Computed values

Q: What does HSE06 give for MgCr2V2S8 (Imm2)?
A: The calculated band gap is 1.54 eV.

Task: estimate the r2SCAN with independent particles and G0W0's gap, where absorption reaches 1 per μm result for AgSbSiO5 (Pnna) (gap: G0W0, wavelength: 589, thickness: 500) (remark: 0.93 eV above the gap).
Answer: photon energy at which the absorption coefficient reaches 1 μm⁻¹ 5.61 eV

Task: estimate the G₀W₀@r2SCAN result for CrB-type HfAl (Cmcm).
Answer: excited-electron lifetime at 2 eV from one-shot GW 7.5 fs, mean free path for inelastic scattering of 2 eV electrons at the G0W0 level 3.5 nm, mean free path for inelastic scattering of 5 eV electrons at the G0W0 level 0.9 nm, hot-hole lifetime at 2 eV (G0W0) 4.6 fs and hole IMFP at 2 eV (G0W0) 1.8 nm

Task: estimate the r2SCAN, from the optical spectrum result for Ta2Nb10RhAu3 (Pmmm).
Answer: intraband plasma energy ħω_p 2.65 eV

Q: What does HSE06 give for CaMgS2 (R-3m)?
A: The calculated smallest valence-to-conduction band separation at the same k-point is 4.69 eV.

Q: What does r2SCAN give for Ho6WO12 (R-3)?
A: The r2SCAN-BTE κl ∥ a at 300 K is 3.78 W/(m·K), the κph(300 K) parallel to b from the Peierls–Boltzmann equation at the r²SCAN level is 3.78 W/(m·K), the lattice thermal conductivity κL in the c direction at 300 K from the phonon BTE with the r2SCAN functional is 4.90 W/(m·K), the mean free path above which phonons carry half of the heat at 300 K (Boltzmann transport, r²SCAN) is 46.4 nm, the isotropic average of the lattice thermal conductivity tensor at 300 K without isotopic disorder (phonon Boltzmann equation, r2SCAN meta-GGA) is 4.16 W/(m·K) and the proportion of heat-carrying phonon scattering due to four-phonon interactions in an r2SCAN BTE calculation at 300 K is 11.4 %.

Q: What does HSE06 give for In2TeO6 (P42/mnm)?
A: The calculated band gap is 2.45 eV.

Task: estimate the Boltzmann equation in PET-MAD, on a structure that the potential relaxed and DFT didn't, with Ge's mass set to 47.9 result for GeC2O6 (Pa-3) (temperature: 300, mass of: Ge, mass: 47.9).
Answer: κC/(κP + κC) at T = 300 K (MLIP-based phonon BTE, mass substitution on one element) 11.00 %, MLP-BTE ratio of four-phonon to total scattering for heat-conducting modes at T = 300 K, with the mass of one atomic species altered 12.0 %, κ-weighted median phonon MFP at 300 K with mass substitution on one element (Boltzmann transport, ML force field) 17.5 nm, phonon BTE thermal conductivity in the a direction at 300 K from an ML potential with a modified mass for one atomic species 5.12 W/(m·K), lattice thermal conductivity along the b axis at 300 K from the Boltzmann transport equation using a machine-learning potential with the atomic mass of one element changed 5.12 W/(m·K) and c-axis κL at 300 K (MLIP, phonon BTE, one element's mass modified) 5.12 W/(m·K)

Q: What does r2SCAN, at 300 K with vibrations give for Sm (Fm-3m)?
A: The phonon-corrected volume V at 300 K from the r2SCAN meta-GGA is 34.05 Å3/atom.
In the lab, Sm (P63/mmc) shows a volume of 33.79 Å³/atom (diffraction).

Q: What does r2SCAN give for Hf5Sn3C (21-30) (P63/mcm)?
A: The WF is 4.42 eV.

Task: estimate the r2SCAN with independent particles and HSE06's gap, at 589 nm result for wurtzite GaN (P63mc).
Answer: double refraction at 589 nm (if that is longer than the direct-gap wavelength) 0.028 and n at 589 nm (for ħω < direct Eg) 2.29

Task: estimate the r2SCAN0 result for yavapaiite-type BaGe(PO4)2 (C2/m).
Answer: calculated band gap 8.03 eV

Task: estimate the HSE06+D3 result for Sb4S3 (Pnma) (remark: relaxed again to an a axis 6% shorter than its try's, with a line 95% as strong at 280 cm⁻¹).
Answer: ν of the strongest IR band at the HSE06 level 336 cm-1

Task: estimate the r2SCAN result for Ta2NbC2 (C2/c).
Answer: rigidity modulus 142 GPa and Young's modulus E 359 GPa

Q: What does r2SCAN+U with independent particles and r2SCAN+U's gap, at long wavelengths give for FeTiO3 (Cc)?
A: The IPA birefringence Δn(0) in the static limit is 0.184 and the independent-particle refractive index in the long-wavelength limit is 2.45.
When FeTiO3 (ilmenite, R-3) is measured, the refractive index is 2.7 (at 589 nm, in the basal plane).

Task: estimate the r2SCAN result for Mg2ZnTe3 (Imm2) (carriers: holes, per-atom: 0.1).
Answer: r2SCAN superconducting transition temperature at a doping of 0.1 holes per atom 0.4 K, anisotropic Tc at a doping of 0.1 holes per atom (r2SCAN) 0.5 K, e-ph coupling parameter for 0.1 doped holes per atom using the r²SCAN functional 0.47 and r2SCAN logarithmically averaged phonon energy ħω_log at a doping of 0.1 holes per atom 5.9 meV